DFT results

- Cs3SbO4 in #215: DFT (r2SCAN) calculated band gap 2.51 eV
- AlOBr in #29: r2SCAN+D4 calculated band gap 3.74 eV
- As3POS5 in #8: r2SCAN+D4 calculated band gap 2.68 eV
- TlAgOF2 in #63: hybrid DFT (HSE06) calculated band gap 0.80 eV
- Rb3NaO in #194: hybrid DFT (HSE06) calculated band gap 0.28 eV
- CsHgOF in #12: hybrid DFT (HSE06) calculated band gap 3.90 eV
- CuIn5Te8 in C2: hybrid DFT (HSE06) calculated band gap 0.97 eV; vs experimental value: CuIn5Te8 (alloy, I-42m): band gap 0.94 eV (UV-vis absorption)
- Li3PaO4 in #139: DFT (r2SCAN) calculated band gap 3.37 eV
- NaPt4Si3 in P4/mmm: DFT (r2SCAN) calculated band gap 0.00 eV
- Sr2ScNbO6 in #225: r2SCANh calculated band gap 4.13 eV
- Cu2HgI4 in #111: hybrid DFT (HSE06) calculated band gap 1.43 eV; vs experimental value: Cu2HgI4 (I-42m): band gap 1.96 eV (film, optical measurement)
- Li4SiO4 in P-421c: hybrid DFT (HSE06) calculated band gap 7.15 eV
- CsBaI3 in #62: DFT (PBE) calculated band gap 4.10 eV
- KNaNi2O4 in Cmcm: r2SCAN+U calculated band gap 0.81 eV
- gray As: DFT (PBE) calculated band gap 0.00 eV; vs experimental value: As (amorphous): band gap 1.18 eV (300 K)
- PtO2 in P-31m: HSE06+D3 calculated band gap 1.66 eV; vs experimental value: PtO2 (P-3m1): band gap 1.8 eV (nanostructure, quoted from Jin et al.)